orthorhombic Mo2TiSi3 (Amm2)
functional: HSE
remark: without LO-TO splitting
top zone-centre optical mode: 409 cm⁻¹

monoclinic Ca6Se3TeS2 (C2/m)
functional: r²SCAN
calculated min. direct gap: 2.367 eV

monoclinic BeSiBiSb (Cc)
functional: HSE
m_h* (harmonic average over directions): 0.191 m₀
mixing energy relative to BeSiSb2 and BeSiBi2 in the I-42d structure: 0.989 meV atom⁻¹

ZrAuAl (F-43m)
functional: GGA-PBEsol
remark: doubtful: two programs disagree under PBEsol
m_h* (harmonic average over directions): 0.244 m₀

HfTi2ZrN4 (P3m1), on the lattice of HfTi2MoN4
functional: HISS
DOS near E_F (about ±0.2 eV): 0.258 states/eV per atom

cubic PtCd2 (Fm-3m)
functional: LDA+SOC
remark: without LO-TO splitting
top zone-centre optical mode: 149 cm⁻¹

rhombohedral Cd2SSe (R3m)
functional: r²SCAN
average volume per atom: 27.1 Å3/atom

tetragonal In2Ga3As5 (I-4m2), constrained to the In2Ga3Sb5 lattice
functional: SevenNet-l3i5 (machine-learned potential)
softest optical mode frequency at q = 0 (negative if unstable): 44.17 cm⁻¹

trigonal Ag2SnSTe2 (P3m1)
functional: DFT-LDA
average volume per atom: 22.5 Å3/atom

rhombohedral CdHg2Zn2Te5 (R3m)
functional: GGA-PBEsol
remark: doubtful: differences from other cells or methods may come from unequal k-meshes, smearings or other settings
Tr(κ_L)/3 at 300 K: 1.887 W/(m·K)
κ_lat ⊥ c at 300 K: 2.261 W/(m·K)
κ_L,c(300 K): 1.139 W/(m·K)
average lattice thermal conductivity of the isotopically pure crystal at 300 K: 1.901 W/(m·K)

monoclinic Sc6IrRuPt4 (C2/m)
functional: r²SCAN+SOC
remark: doubtful: the cells may differ in a second way, such as a distortion that only some of them made, so their differences needn't come from the stated change
DOS near E_F (about ±0.4 eV): 0.532 states/eV per atom

tetragonal Si2C3 (I-4m2), at 10 gigapascals
functional: GGA-PBEsol
remark: without LO-TO splitting
top zone-centre optical mode: 1044 cm⁻¹

rhombohedral CoPtNiSi3 (R3m)
functional: optB88-vdW
remark: doubtful: it includes the strain energy of another functional's geometry
ΔE_f: -0.29 eV/atom

hexagonal N (P63/mmc)
functional: r²SCAN+D3(BJ)
remark: without LO-TO splitting
top zone-centre optical mode: 2498 cm⁻¹
experiment: N2 (Pa-3): highest zone-centre phonon 2328 cm⁻¹ (Raman)

rhombohedral BeZn3TeS3 (R3m)
functional: PET-MAD-S 1.6 (machine-learned potential)
G_H: 35.75 GPa
Young's modulus (Voigt–Reuss–Hill average): 91.57 GPa
elastic stiffness c11: 123.7 GPa
elastic stiffness c12: 43.34 GPa
elastic stiffness c13: 39.45 GPa
elastic stiffness c33: 134.2 GPa

rhombohedral Cu2TeBr6 (R-3), -2.4% uniaxial deformation along [1-100]
functional: r²SCAN+D3(BJ)
remark: without LO-TO splitting
top zone-centre optical mode: 213 cm⁻¹

chalcopyrite ZnSnAs2 (I-42d), -1.6% uniaxial deformation along [001]
functional: HSE
remark: without LO-TO splitting
top zone-centre optical mode: 237 cm⁻¹

monoclinic WInO4 (C2/m)
functional: GGA-PBEsol
bulk modulus B: 207 GPa

tetragonal AlPS4 (I-4), under biaxial strain of +1.5% in the (001) plane
functional: r²SCAN
average volume per atom: 23.0 Å3/atom
experiment: unstrained AlPS4 (P222): volume 23.99 Å³/atom (diffraction)

tetragonal CaTiCu2Ge (I-4m2)
functional: revTPSS
DOS near E_F (about ±0.2 eV): 0.502 states/eV per atom

C49-TiSi2
functional: PET-OMAD-S (machine-learned potential)
average volume per atom: 13.9 Å3/atom
experiment: TiSi2 (Fddd): volume 14.14 Å³/atom (diffraction)

CdSnZn2Te4 (I-4)
functional: r²SCAN
m_h* (harmonic average over directions): 0.491 m₀

BaMgAu (P4/nmm)
functional: GGA-PBEsol
elastic stiffness c33: 21.55 GPa
elastic stiffness c44: 14.13 GPa
ν_VRH: 0.315
v_L (polycrystal): 2.410 km/s
transverse acoustic velocity v_T in polycrystalline form: 1.252 km/s
Debye temperature (elastic): 136.2 K

monoclinic InSiS3 (C2/m)
functional: MACE-MPA-0+D3(BJ) (machine-learned potential)
bulk modulus B: 38 GPa